Simulation summary

1. Pb2O(CO3) (dilead oxide carbonate) (P2_12_12_1): r2SCAN electron occupation of the 6s subshell per lead atom 1.8, band center ε_6s − E_VBM of occupied Pb states -5.25 eV, electron occupation of the 6p subshell per lead atom 1.0, band center ε_6p − E_VBM of occupied Pb states -2.38 eV, electron occupation of the 2p subshell per carbon atom 1.4, band center ε_2p − E_VBM of occupied C states -6.23 eV
2. MoMg2B6 (P6/mmm): r2SCAN Mo 4d partial density of states at the Fermi level per eV per Mo atom 0.55, B 2p partial density of states at the Fermi level per eV per B atom 0.099
3. Ag3RhY4 (P4/mmm): r2SCAN real part ε1 of the complex permittivity for 633 nm light -3.3, imaginary permittivity ε″ at 633 nm 6.8
4. GaZn2AgO4 (I-42m): r2SCAN second-order elastic constant C11 173 GPa, second-order elastic constant C12 136 GPa, second-order elastic constant C13 123 GPa, second-order elastic constant C33 137 GPa, second-order elastic constant C44 33.6 GPa, second-order elastic constant C66 53.2 GPa
5. La5Ni2Al3 (Cmcm): r2SCAN enthalpy of formation -0.4 eV atom⁻¹
6. GaAu2Ge (R3m): r2SCAN reflectance (λ = 450 nm) 76 %, reflectance (λ = 550 nm) 81 %, reflectance (λ = 633 nm) 83 %, reflectance (λ = 650 nm) 83 %
7. AlGaSr (P-6m2): r2SCAN interband ε2 at 3 eV 16, interband ε2 at 5 eV 5.9
8. PtIr3 (R-3m): r2SCAN interband ε2 at 0.5 eV 251, interband ε2 at 0.75 eV 136, interband ε2 at 1 eV 60, interband ε2 at 1.25 eV 45, interband ε2 at 1.5 eV 34, interband ε2 at 2 eV 30
9. Zn2NpO2(PO4)2 (C2/m): r²SCAN shifted to the HSE06 gap RI (long-wavelength limit) 1.83, electronic dielectric constant 3.35, optical constant n at 589 nm 1.87, birefringence Δn at long wavelengths 0.112, refractive-index anisotropy at 589 nm 0.112, Abbe no. 26
10. ordered LiInTe1.5Se0.5 (C2): r²SCAN+rVV10 shifted to the HSE06 gap calculated optical absorption onset relative to Eg 0.10 eV, E_onset (direct absorption, α = 10/μm) 2.89 eV, α_direct at λ = 589 nm 0.00 per μm, ideal solar cell efficiency for a 0.5 μm thick absorber with direct absorption only 15.0 %
11. ZrSnB2O6 (R-3): r2SCAN enthalpy of formation -2.6 eV atom⁻¹
12. Tl2Hg3Se4 (C2/c): HSE06 calculated VBM–CBM gap 1.8 eV [lab value: optical gap = 1.57 eV (at an unstated temperature)]